Computed values

ordered InP$_{0.5}$As$_{0.5}$ (P$\bar{4}$m2, No. 115) (-1.2% isotropic strain within the (001) plane) was studied in PET-MAD-S 1.6+D3(BJ) (machine-learned potential), where its lowest optical phonon frequency at Γ (imaginary shown as negative) equals 58.01 cm⁻¹.
NaAgH$_{2}$O$_{2}$ (P2$_{1}$2$_{1}$2, No. 18) was studied in DFT-PBEsol (remark: doubtful: the differences between the cells may be largely numerical noise or rounding), where its harmonic mean of the directional hole effective masses equals 1.496 m₀.
Within DFT-PBE, ZrHfC2 (P4/mmm) is found to have a formation enthalpy of -0.97 eV per atom.
Within PET-OMat-S (machine-learned potential), In$_{3}$AlNSb$_{3}$ (Pmm2, No. 25) (+0.5% isotropic strain within the (001) plane) is found to have an energy relative to the unstrained structure of 0.279 meV/atom and a mean in-plane stress σ$_{∥}$ (positive = tensile) of 0.310 GPa.
Within DFT-PBEsol, ordered FeGe$_{0.25}$Si$_{0.75}$ (R3, No. 146) (-1% isotropic strain within the (0001) plane) is found to have an a of 6.236 Å, a c lattice constant of 7.832 Å, a ρ of 7.182 g cm⁻³, an average distance from each atom to its closest neighbor of 2.281 Å, a shortest Fe–X distance (X in the first shell) of 2.268 Å and a largest Fe–ligand distance in the first coordination shell of 2.766 Å.
Within DFT (LDA), AuAlTeSe (P4/nmm, No. 129) is found to have an average DOS within approximately ±0.2 eV of the Fermi level of 0.249 states/eV per atom.
Within HSE06@PBE, NaAg3I4 (P-43m) is found to have a calculated VBM–CBM gap of 2.89 eV.
Within DFT-r2SCAN, alpha-quartz beryllium difluoride (P3$_{1}$21, No. 152) (sheared by +2.25% between the [11$\bar{2}$0] and [0001] axes) is found to have an energy relative to the unstrained structure of 0.458 meV/atom and a shearing stress of 0.785 GPa.
hexagonal YAlO3 (P63/mmc) was studied in GW (G₀W₀@PBE), where its calculated VBM–CBM gap equals 5.40 eV.
Within RPBE, FeCrSi$_{2}$ (P2$_{1}$, No. 4) is found to have an average DOS within approximately ±0.2 eV of the Fermi level of 0.818 states/eV per atom, a spin polarization P close to the Fermi level of -7.50 % and a highest spin moment of any atom of 0.591 μ_B.
V$_{2}$Se$_{8}$I (I422, No. 97) (-0.75% axial strain in the [110] direction) was studied in DFT-PBE, where its energy relative to the unstrained structure equals 0.055 meV/atom and its uniaxial tensile stress (negative in compression) equals -0.111 GPa.
When unstrained MgTa2O6 (trirutile, P42/mnm) is measured, a = 4.719, c = 9.2 Å. Within DFT-PBEsol, magnesium ditantalate (P4$_{2}$/mnm, No. 136) (+0.8% axial strain in the [001] direction) is found to have an a of 4.717 Å, a c lattice constant of 9.254 Å, a ρ of 7.776 g cm⁻³, an average distance from each atom to its closest neighbor of 1.994 Å, a shortest Mg–X distance (X in the first shell) of 2.069 Å and a largest Mg–ligand distance in the first coordination shell of 2.116 Å.
2H-CuScO2 (P63/mmc) (-2% biaxial strain in the (0001) plane) was studied in DFT-PBE (remark: doubtful), where its electron effective mass m* equals 1.15 m₀.
As measured, Mo0.25W0.75S2 (alloy, P63/mmc) has an optical gap of 1.9 eV (1 layer, reflectance contrast at room temperature). W3MoS8 (P-6m2) was studied in B3LYP, where its calculated VBM–CBM gap equals 1.83 eV.
PtCd$_{4}$ (P4/nbm, No. 125) was studied in MACE-MPA-0 (machine-learned potential), where its C$_{11}$ equals 53.44 GPa, its C$_{12}$ equals 43.29 GPa, its C$_{13}$ equals 38.19 GPa, its C$_{33}$ equals 52.23 GPa and its C$_{44}$ equals -5.69 GPa.
Zn$_{2}$GeSiN$_{4}$ (Pc, No. 7) (ε$_{biax}$ = +2.25% in the (001) plane, all other strains zero) was studied in SevenNet-0 (machine-learned potential), where its energy relative to the unstrained structure equals 13.85 meV/atom and its mean in-plane stress σ$_{∥}$ (positive = tensile) equals 8.457 GPa.
Within DFT-PBEsol, BaNiS2 (P4/nmm) (+2% uniaxial strain along [110], other dimensions held) is found to have an average distance from each atom to its closest neighbor of 2.482 Å, a shortest Ba–X distance (X in the first shell) of 3.092 Å and a largest Ba–ligand distance in the first coordination shell of 3.651 Å.
ScCuSTe (Pmm2) (-1% uniaxial strain along [001]) was studied in PET-OMat-S (machine-learned potential), where its average volume per atom equals 22.0 Å³ per atom.
A two-dimensional (2D) nanosheet of BiInSe$_{2}$Te (both in-plane lattice constants changed by -0.5%) was studied in DFT-PBE (remark: doubtful: the k-points may have missed a band edge, or a crossing of bands), where its VBM depth below vacuum equals 5.43 eV.
FePI (Pmn2$_{1}$, No. 31) was studied in DFT-PBEsol, where its formation enthalpy equals -0.17 eV per atom.
FePtNi$_{6}$ (P4/mmm, No. 123) was studied in RPBE, where its net magnetization equals 0.84 μB per atom.
Within DFT-PBE, Sc2GaAl3N6 (Cm) (-1% biaxial strain in the (100) plane) is found to have a harmonic mean of the directional hole effective masses of 0.382 m₀, an energy relative to the unstrained structure of 3.314 meV/atom and a mean in-plane stress σ$_{∥}$ (positive = tensile) of -5.297 GPa.
MnFe$_{2}$CoPd$_{8}$ (Pmm2, No. 25) was studied in MACE-MPA-0 (machine-learned potential), where its bulk modulus equals 163 GPa.
Ruddlesden-Popper barium orthoplumbate (I4/mmm, No. 139) (under 20 GPa) was studied in GW (G₀W₀@PBE), where its calculated lowest direct band-gap energy E$_{dir}$ equals 3.160 eV.
Al$_{4}$MgZnO$_{8}$ (F$\bar{4}$3m, No. 216) (+1% isotropic strain within the (111) plane) was studied in DFT-PBE, where its harmonic mean of the directional hole effective masses equals 1.035 m₀, its energy relative to the unstrained structure equals 2.363 meV/atom and its mean in-plane stress σ$_{∥}$ (positive = tensile) equals 4.028 GPa.
vacancy-ordered double perovskite cesium titanium(IV) chloride (under 4.5 GPa) was studied in TASK (remark: doubtful), where its harmonic mean of the directional hole effective masses equals 1.577 m₀.
When LiNbO3 (R-3) is measured, the highest zone-centre phonon is 738 cm⁻¹ (powder, Raman scattering). Within DFT-PBEsol, ilmenite-type LiNbO3 (R-3) (remark: without LO-TO splitting) is found to have a highest Γ-point phonon frequency of 774 cm⁻¹.
Within DFT-PBEsol, Zr2Ti2NbN5 (Immm) (at 8 GPa) is found to have an average DOS within approximately ±0.2 eV of the Fermi level of 0.389 states/eV per atom.
Within PET-OMat-S (machine-learned potential), Nb2MnFe (P4/mmm) (remark: without LO-TO splitting) is found to have a highest Γ-point phonon frequency of 261 cm⁻¹.
In the lab, GaS (P63/mmc) shows a highest zone-centre phonon of 359 cm⁻¹ (layered hexagonal, Raman spectroscopy). Within PET-OMAD-S+D3(BJ) (machine-learned potential), 2H-gallium monosulfide (remark: without LO-TO splitting) is found to have a highest Γ-point phonon frequency of 367 cm⁻¹.
Within DFT-PBEsol, Cd$_{2}$PI (P3m1, No. 156) (+2% axial strain in the [11$\bar{2}$0] direction) is found to have a lowest optical phonon frequency at Γ (imaginary shown as negative) of 30.84 cm⁻¹.
Within DFT-PBE, Ir2NiSi6 (Immm) is found to have an average volume per atom of 14.9 Å³ per atom.